{"compound": "CaTa2O6", "space_group": "Pnma", "method": "DFT-HSE06", "computed direct band gap [eV]": 5.16}
{"compound": "ReP₃", "space_group": "Pnma, no. 62", "method": "DFT-HSE06", "computed direct band gap [eV]": 0.55, "computed Eg^SOC [eV]": 0.39}
{"compound": "CdGa₄Sb₄Te", "space_group": "R3m, no. 160", "method": "DFT-HSE06", "computed direct band gap [eV]": 0.64, "computed Eg^SOC [eV]": 0.40, "lab value": "CdGa4Sb4Te (alloy, F-43m): band gap 0.8 eV (300 K, handbook value)"}
{"compound": "Gd₃FeO₆", "space_group": "Cmc2₁, no. 36", "method": "r²SCAN+U", "computed direct band gap [eV]": 3.27, "computed Eg^SOC [eV]": 3.18}
{"compound": "In2TeO6", "space_group": "P321", "method": "DFT-HSE06", "computed direct band gap [eV]": 3.09, "computed Eg^SOC [eV]": 3.09}
{"compound": "Ba4CeMn3O12", "space_group": "R-3m", "method": "DFT-HSE06", "computed direct band gap [eV]": 3.82}
{"compound": "monoclinic InVO4", "space_group": "C2/m", "method": "DFT-HSE06", "computed direct band gap [eV]": 4.78, "density ρ [g cm⁻³]": 4.62, "E_hull (compound itself excluded from the hull) [meV per atom]": 20, "lab value": "InVO4 (phase not stated): density 4.61 g/cm³ (crystalline phase)"}
{"compound": "In3GaO6", "space_group": "Ia-3", "method": "DFT-HSE06", "computed direct band gap [eV]": 2.87, "computed Eg^SOC [eV]": 2.79, "density ρ [g cm⁻³]": 6.94, "E_hull (compound itself excluded from the hull) [meV per atom]": 45}
{"compound": "ordered MgTe₀.₇₅Se₀.₂₅", "space_group": "P4̄3m, no. 215", "method": "DFT-HSE06", "computed direct band gap [eV]": 3.00}
{"compound": "Zn₂SnGeAs₄", "space_group": "I4̄, no. 82", "method": "r²SCAN+rVV10", "computed direct band gap [eV]": 0.53}
{"compound": "K₃NbTe₄", "space_group": "Pnma, no. 62", "method": "DFT-HSE06", "computed direct band gap [eV]": 1.75}
{"compound": "SiTe", "space_group": "Cmc2₁, no. 36", "method": "DFT-HSE06", "computed direct band gap [eV]": 1.08}
{"compound": "Cu₂HgSnTe₄", "space_group": "I4̄2m, no. 121", "method": "DFT-HSE06", "computed direct band gap [eV]": 0.40, "computed Eg^SOC [eV]": 0.15}
{"compound": "ordered Cd₀.₂₅Zn₀.₇₅S", "space_group": "P4̄3m, no. 215", "method": "DFT-HSE06", "computed direct band gap [eV]": 2.95, "computed Eg^SOC [eV]": 2.92, "lab value": "Cd0.25Zn0.75S (alloy, P63mc): band gap 3.2 eV (film, optical absorption)"}
{"compound": "Y₃O₄Br", "space_group": "Cmcm, no. 63", "method": "DFT-HSE06", "computed direct band gap [eV]": 5.77, "computed Eg^SOC [eV]": 5.77}
{"compound": "In₂O₂(TeO₃)", "space_group": "P2₁/c, no. 14", "method": "DFT-HSE06", "computed direct band gap [eV]": 4.12, "computed Eg^SOC [eV]": 4.07}
{"compound": "LiZn₂GaSe₄", "space_group": "I4̄2m, no. 121", "method": "DFT-HSE06", "computed direct band gap [eV]": 2.81, "computed Eg^SOC [eV]": 2.69}
{"compound": "Cu₂SnTeSe₂", "space_group": "Imm2, no. 44", "method": "DFT-HSE06", "computed direct band gap [eV]": 0.54, "computed Eg^SOC [eV]": 0.45}
{"compound": "BaCdOTe", "space_group": "P4/nmm, no. 129", "method": "HSE06+D3", "computed direct band gap [eV]": 0.51, "computed Eg^SOC [eV]": 0.38, "density ρ [g cm⁻³]": 6.60, "E_hull (compound itself excluded from the hull) [meV per atom]": 243}
{"compound": "SrAu₂F₈", "space_group": "I422, no. 97", "method": "DFT-HSE06", "computed direct band gap [eV]": 4.41}
{"compound": "K2NaCl3", "space_group": "P-3m1", "method": "DFT-HSE06", "computed direct band gap [eV]": 6.43}
{"compound": "Sr4As2O", "space_group": "I4/mmm", "method": "DFT-r2SCAN", "computed direct band gap [eV]": 1.62}
{"compound": "ErBiO₃", "space_group": "R3c, no. 161", "method": "DFT-HSE06", "remark": "4f levels left out", "computed direct band gap [eV]": 4.46, "computed Eg^SOC [eV]": 3.88}
{"compound": "SrLaMnNbO6", "space_group": "Pc", "method": "DFT-HSE06", "computed direct band gap [eV]": 3.56, "density ρ [g cm⁻³]": 5.93, "E_hull (compound itself excluded from the hull) [meV per atom]": -10}
{"compound": "BaErCuS₃", "space_group": "Cmcm, no. 63", "method": "DFT-HSE06", "remark": "4f levels left out", "computed direct band gap [eV]": 2.32, "computed Eg^SOC [eV]": 2.04}
{"compound": "thiospinel CoRh₂S₄", "space_group": "Fd3̄m, no. 227", "method": "DFT-HSE06", "computed direct band gap [eV]": 1.56}
{"compound": "NdSbO4", "space_group": "P21/c", "method": "DFT-HSE06", "remark": "4f levels left out", "computed direct band gap [eV]": 4.15, "computed Eg^SOC [eV]": 4.11}
{"compound": "SnGe₄O₉", "space_group": "P321, no. 150", "method": "DFT-HSE06", "computed direct band gap [eV]": 4.55, "computed Eg^SOC [eV]": 4.38, "density ρ [g cm⁻³]": 5.14, "E_hull (compound itself excluded from the hull) [meV per atom]": 83}
{"compound": "GaVO₃", "space_group": "P1̄, no. 2", "method": "r²SCAN+U", "computed direct band gap [eV]": 1.60, "computed Eg^SOC [eV]": 1.50}
{"compound": "CdAs₂O₆", "space_group": "P3̄1m, no. 162", "method": "DFT-HSE06", "computed direct band gap [eV]": 4.59, "computed Eg^SOC [eV]": 4.16}
{"compound": "CdAlON", "space_group": "Pca2₁, no. 29", "method": "DFT-HSE06", "computed direct band gap [eV]": 2.43, "computed Eg^SOC [eV]": 2.43}
{"compound": "BaSrHfSnO₆", "space_group": "F4̄3m, no. 216", "method": "DFT-HSE06", "computed direct band gap [eV]": 5.87, "computed Eg^SOC [eV]": 5.86, "density ρ [g cm⁻³]": 7.36, "E_hull (compound itself excluded from the hull) [meV per atom]": 19}